First-principles data

formula, symmetry, case, lab value, functional, remark, result
GeHf₂Si, No. 47, -, -, r2SCAN meta-GGA, -, density 10.48 g/cm³; mean distance to the nearest neighbour 2.705 Å; lattice constant a 3.754 Å; lattice constant b 3.894 Å; lattice constant c 4.958 Å; mean distance from the Hf site to its 12 nearest neighbours 2.989 Å
intermetallic Fe₃Sn, No. 194, -, "a = 5.462, c = 4.354 Å (powder X-ray diffraction)", DFT (PBEsol), -, density 9.012 g/cm³; mean distance to the nearest neighbour 2.497 Å; lattice constant a 5.351 Å; lattice constant c 4.253 Å; mean distance from the Sn site to its 12 nearest neighbours 2.696 Å
intermetallic HfNb₃Pt₈, No. 71, -, -, r2SCAN meta-GGA, -, density 16.96 g/cm³; mean distance to the nearest neighbour 2.739 Å; lattice constant a 4.821 Å; lattice constant b 8.485 Å; lattice constant c 9.659 Å; mean distance from the Hf site to its 10 nearest neighbours 2.817 Å
In5B3As5Sb3, R3m, -, -, r2SCAN meta-GGA, -, density 5.547 g/cm³; mean distance to the nearest neighbour 2.425 Å; lattice constant a 4.100 Å; lattice constant c 83.08 Å; mean distance from the B site to its 4 nearest neighbours 2.376 Å
WC (tungsten monocarbide), No. 141, -, "WC (hexagonal, P-6m2): density 15.77 g/cm³ (theoretical)", r2SCAN meta-GGA, -, density 14.10 g/cm³; mean distance to the nearest neighbour 2.129 Å; lattice constant a 2.998 Å; lattice constant c 20.53 Å; mean distance from the C site to its 2 nearest neighbours 2.129 Å
intermetallic TaPd₈, No. 139, -, -, r2SCAN meta-GGA, -, density 12.67 g/cm³; mean distance to the nearest neighbour 2.719 Å; lattice constant a 8.289 Å; lattice constant c 3.937 Å; mean distance from the Ta site to its 12 nearest neighbours 2.740 Å
intermetallic Ru₇Sn₃, No. 12, -, -, r2SCAN meta-GGA, -, density 11.43 g/cm³; mean distance to the nearest neighbour 2.618 Å; lattice constant a 12.99 Å; lattice constant b 4.506 Å; lattice constant c 5.443 Å; β of the conventional cell 104.0 °
barium iridium mercury nitride Ba₂IrHgN, No. 123, -, -, r2SCAN meta-GGA, -, density 8.709 g/cm³; mean distance to the nearest neighbour 2.627 Å; lattice constant a 5.857 Å; lattice constant c 3.788 Å; mean distance from the Ir site to its 2 nearest neighbours 1.894 Å
CGePb, No. 164, -, -, r²SCAN+rVV10, -, density 8.016 g/cm³; mean distance to the nearest neighbour 2.086 Å; lattice constant a 3.819 Å; lattice constant c 9.572 Å; mean distance from the Pb site to its 3 nearest neighbours 2.353 Å
LiMnPO, Pmma, -, -, r2SCAN meta-GGA, -, density 3.421 g/cm³; mean distance to the nearest neighbour 2.008 Å; lattice constant a 5.534 Å; lattice constant b 3.072 Å; lattice constant c 6.218 Å; mean distance from the P site to its 15 nearest neighbours 2.875 Å
intermetallic Mg₄RuCu₃, No. 123, -, -, r2SCAN meta-GGA, -, density 5.379 g/cm³; mean distance to the nearest neighbour 2.686 Å; lattice constant a 4.414 Å; lattice constant c 6.162 Å; mean distance from the Ru site to its 8 nearest neighbours 2.681 Å
TiZr2Ru4Ge2Si2, Immm, -, -, r2SCAN meta-GGA, -, density 8.018 g/cm³; mean distance to the nearest neighbour 2.526 Å; lattice constant a 3.858 Å; lattice constant b 6.771 Å; lattice constant c 13.26 Å; mean distance from the Ti site to its 6 nearest neighbours 2.791 Å
intermetallic CoCu₂Sn₄, No. 12, -, -, r2SCAN meta-GGA, -, density 8.399 g/cm³; mean distance to the nearest neighbour 2.564 Å; lattice constant a 12.33 Å; lattice constant b 4.083 Å; lattice constant c 5.376 Å; β of the conventional cell 105.1 °
intermetallic FeCoPd₄Mn₁₀, No. 12, -, -, DFT (PBEsol), doubtful, density 9.449 g/cm³; mean distance to the nearest neighbour 2.461 Å; lattice constant a 5.575 Å; lattice constant b 15.08 Å; lattice constant c 5.136 Å; β of the conventional cell 117.5 °
VMnPt4Al2, P4mm, -, -, DFT (PBEsol), -, density 13.71 g/cm³; mean distance to the nearest neighbour 2.682 Å; lattice constant a 3.946 Å; lattice constant c 7.311 Å; mean distance from the V site to its 12 nearest neighbours 2.728 Å
magnesium zinc sulfide MgZnS₂, No. 6, -, -, HSE06 hybrid DFT, -, density 3.003 g/cm³; mean distance to the nearest neighbour 2.382 Å
hafnium silver zinc fluoride Hf₂Ag₂ZnF₁₄, No. 12, pressure: 5 GPa, -, r2SCAN meta-GGA, -, density 6.192 g/cm³; mean distance to the nearest neighbour 2.007 Å; shortest distance from F to its first shell of neighbours 1.978 Å; longest distance from F to its first shell of neighbours 2.094 Å; change in volume -9.814 %
LiO (dilithium peroxide), No. 216, -, "LiO (hexagonal, P63/mmc): density 2.31 g/cm³ (298 K)", r2SCAN meta-GGA, -, density 1.829 g/cm³; mean distance to the nearest neighbour 1.891 Å; lattice constant a 4.367 Å; shortest distance from Li to another atom 1.891 Å
lanthanum europium nickel oxide LaEuNi₂O₆, No. 123, -, -, DFT (PBEsol), -, density 7.893 g/cm³; mean distance to the nearest neighbour 2.030 Å; lattice constant a 3.759 Å; lattice constant c 7.509 Å; mean distance from the Ni site to its 6 nearest neighbours 1.879 Å
In4P2BiSb, Pm, Pm order with 50% unlike pairs, -, r2SCAN meta-GGA, -, density 5.715 g/cm³; mean distance to the nearest neighbour 2.667 Å; lattice constant a 7.717 Å; lattice constant b 8.843 Å; lattice constant c 10.88 Å; β of the conventional cell 90.45 °
CsBe4As3, P4/mmm, -, -, r2SCAN meta-GGA, -, density 4.324 g/cm³; mean distance to the nearest neighbour 2.456 Å; lattice constant a 3.810 Å; lattice constant c 10.41 Å; mean distance from the As site to its first shell of neighbours 2.331 Å
barium lutetium bismuth oxide Ba₂LuBiO₆, No. 123, P4/mmm atomic arrangement with 67% mixed pairs, -, r2SCAN meta-GGA, -, density 7.983 g/cm³; mean distance to the nearest neighbour 2.284 Å
indium gallium aluminum antimonide In₃GaAl₃Sb₇, No. 160, -, -, HSE06 hybrid DFT, -, density 5.048 g/cm³; mean distance to the nearest neighbour 2.707 Å; lattice constant a 4.473 Å; lattice constant c 76.74 Å; mean distance from the Sb site to its 4 nearest neighbours 2.741 Å
O₇Si₂VZr, No. 5, ferromagnetic (010) sheets with alternating magnetization, -, r2SCAN meta-GGA, -, density 4.000 g/cm³; mean distance to the nearest neighbour 1.711 Å
intermetallic La₆Co₂Mn, No. 162, -, -, r2SCAN meta-GGA, -, density 6.101 g/cm³; mean distance to the nearest neighbour 2.738 Å; lattice constant a 7.007 Å; lattice constant c 6.440 Å; mean distance from the Mn site to its 6 nearest neighbours 2.730 Å
B2NAs, Cm, -, -, r2SCAN meta-GGA, -, density 4.490 g/cm³; mean distance to the nearest neighbour 1.680 Å; lattice constant a 12.83 Å; lattice constant b 2.696 Å; lattice constant c 7.955 Å; β of the conventional cell 117.0 °
Hg₆PbSe₆SnTe₂, No. 6, -, -, DFT (PBEsol), -, density 9.396 g/cm³; mean distance to the nearest neighbour 2.867 Å; lattice constant a 7.190 Å; lattice constant b 4.136 Å; lattice constant c 13.62 Å; β of the conventional cell 99.89 °
L12 Pd₃V, -, "ε_[001] = +3%, uniaxial", -, r2SCAN meta-GGA, -, density 10.40 g/cm³; mean distance to the nearest neighbour 2.720 Å; shortest distance from Pd to its first shell of neighbours 2.720 Å; longest distance from Pd to its first shell of neighbours 2.773 Å; mean transverse strain -0.760 %
O₈PbSb₂Sn, No. 12, -, -, r2SCAN meta-GGA, -, density 6.873 g/cm³; mean distance to the nearest neighbour 1.981 Å; lattice constant a 7.607 Å; lattice constant b 6.427 Å; lattice constant c 7.045 Å; β of the conventional cell 101.9 °
HgB₄O₇ (mercury tetraborate), No. 63, -, -, DFT (PBEsol), -, density 5.888 g/cm³; mean distance to the nearest neighbour 1.529 Å; lattice constant a 11.04 Å; lattice constant b 6.824 Å; lattice constant c 5.329 Å; mean distance from the Hg site to its 5 nearest neighbours 2.283 Å
CdS, P3m1, -, "CdS (phase not stated): density 4.82 g/cm³ (single crystal, hexagonal, class 6mm)", r2SCAN meta-GGA, -, density 4.724 g/cm³; mean distance to the nearest neighbour 2.545 Å; lattice constant a 4.160 Å; lattice constant c 27.11 Å; mean distance from the Cd site to its 4 nearest neighbours 2.545 Å
nickel telluride Ni₃Te₄, No. 166, -, -, r²SCAN+rVV10, -, density 7.768 g/cm³; mean distance to the nearest neighbour 2.514 Å; lattice constant a 3.827 Å; lattice constant c 34.70 Å; mean distance from the Te site to its 3 nearest neighbours 2.527 Å